Computed values

When kusachiite (copper bismuthate) is calculated with r2SCAN+rVV10 (remark: not the ground state), the largest on-site spin moment is 0.631 μ_B. Experimentally, it has an ordered moment of 0.85 μB (for Cu, by neutron diffraction).
When the (110) surface of Ni2P2O7 (C2/m) (9.9 Å film) is calculated with vdW-DF-cx (remark: not the ground state), the largest on-site spin moment is 1.629 μ_B.